Computed values

Calculations on Zn<sub>3</sub>Se<sub>2</sub>Te (C222, No. 21) with DFT-PBEsol yield a bulk modulus B of 59 GPa.

With DFT-r2SCAN, we obtain for Cr<sub>6</sub>O (P-31m, No. 162) (remark: without LO-TO splitting) a top zone-centre optical mode of 592 cm⁻¹.

Calculations on Zn<sub>4</sub>CdTe<sub>5</sub> (P3m1, No. 156) (under biaxial strain of -2% in the (0001) plane) with DFT-PBEsol yield an atomic volume of 28.3 A^3/atom.

Calculations on GaAl<sub>4</sub>P<sub>3</sub>Se<sub>3</sub> (Pmm2, No. 25) with evGW0@r²SCAN yield a calculated smallest valence-to-conduction band gap at the same k-point of 2.193 eV.

Calculations on Ti<sub>3</sub>WC<sub>4</sub> (P-6m2, No. 187) with DFT-r2SCAN yield a calculated band gap of 0.00 eV.

With PET-OMat-S (machine-learned potential), we obtain for Ti<sub>3</sub>WSi<sub>4</sub> (Pmm2, No. 25) a formation energy per atom of -0.39 eV per atom.

Calculations on NbS<sub>2</sub> (R-3m, No. 166) with rMS-RPBEl yield a density of states N(E) averaged over approximately E<sub>F</sub> ± 0.2 eV of 0.608 states/eV per atom and a mean Fermi velocity ⟨v<sub>F</sub>⟩ of 4.407 10⁵ m/s.

With DFT-HSE06, we obtain for MnRh2Ga (Fm-3m) a formation energy per atom of -0.85 eV per atom.

With HISS, we obtain for Ga<sub>2</sub>InBAs<sub>4</sub> (Pm, No. 6) an average electron effective mass of 0.11 m0.

With DFT-PBEsol, we obtain for BaSrN6Cl2 (Pm) (remark: doubtful) a directionally averaged hole effective mass (harmonic mean) of 8.750 m0.

Calculations on Sn<sub>3</sub>InLu<sub>2</sub>O<sub>6</sub> (C2/m, No. 12) with HSEsol+SOC yield a calculated band gap of 0.00 eV.

Calculations on Nb6Ga2C (P4/mmm) with MACE-MPA-0 (machine-learned potential) yield a C<sub>44</sub> of 89.36 GPa, a Poisson's ratio from the Hill-averaged bulk and shear moduli of 0.350, a v<sub>L</sub> (polycrystal) of 5.887 km s⁻¹, an isotropic aggregate V<sub>S</sub> of 2.824 km s⁻¹ and a Debye temperature from elastic wave velocities of 374.6 K.

Calculations on CuCo<sub>3</sub>NbTa (R3m, No. 160) (under biaxial strain of -1.5% in the (0001) plane) with DFT-PBEsol (remark: without LO-TO splitting) yield a top zone-centre optical mode of 398 cm⁻¹.

Calculations on zircon-type VYO<sub>4</sub> with DFT-HSE06 (remark: doubtful: it includes the strain energy of another functional's geometry) yield a formation energy per atom of -3.17 eV per atom.

Calculations on hexagonal Sb<sub>2</sub>Te (P-3m1, No. 164) (under biaxial strain of -0.75% in the (10-10) plane) with r²SCAN+D3(BJ) yield a lattice parameter c of 17.63 angstrom, a D<sub>calc</sub> of 6.534 g/cm3, a mean nearest-neighbour (NN) spacing of 2.974 angstrom, a shortest bond length from Sb to its first coordination sphere of 2.906 angstrom, a largest Sb–ligand distance in the first coordination shell of 3.161 angstrom and a relative change in the (10-10) interplanar spacing of 0.619 %. Experimentally, unstrained Sb2Te (P-3m1) has a = 4.272, c = 17.633 Å.

With DFT-PBEsol, we obtain for ZrPtZnIn (Imm2) a density of states N(E) averaged over approximately E<sub>F</sub> ± 0.4 eV of 0.366 states/eV per atom.

Calculations on VCsTeSe<sub>2</sub> (P-1, No. 2) with DFT (LDA) yield a formation energy per atom of -0.72 eV per atom.

Calculations on Zr<sub>3</sub>HfLa<sub>4</sub>Ge<sub>4</sub> (C2/m, No. 12) with MACE-MPA-0 (machine-learned potential) yield an isotropic aggregate V<sub>S</sub> of 2.018 km s⁻¹ and a Debye temperature from elastic wave velocities of 227.0 K.

With DFT-PBEsol, we obtain for Ga<sub>2</sub>Te<sub>5</sub> (I4/m, No. 87) (uniaxial [100] strain of +1.5%) a frequency of the lowest Γ-point optical mode (negative values denote imaginary frequencies) of 59.65 cm⁻¹.

With PBE0@PBE, we obtain for AlGaSb<sub>2</sub> (P3m1, No. 156) a calculated band gap of 1.41 eV.

Calculations on scheelite NbLaO<sub>4</sub> (under biaxial strain of -0.8% in the (001) plane) with DFT-PBEsol (remark: without LO-TO splitting) yield a top zone-centre optical mode of 797 cm⁻¹. Measurements on NbLaO4 (C2/c) find a highest zone-centre phonon of 803 cm⁻¹ (at room temperature, by Raman spectroscopy, on a polycrystal).

Calculations on RuIrCuAl3 (P2/m) with DFT-r2SCAN yield a formation energy per atom of -0.47 eV per atom.

Calculations on Bi<sub>3</sub>SbSe<sub>3</sub>Te<sub>3</sub> (R3m, No. 160) with PET-MAD-S 1.6+D3(BJ) (machine-learned potential) yield a bulk modulus B of 33 GPa.

With DFT-r2SCAN, we obtain for Zn<sub>3</sub>HgS<sub>2</sub>Te<sub>2</sub> (R3m, No. 160) an atomic volume of 25.4 A^3/atom.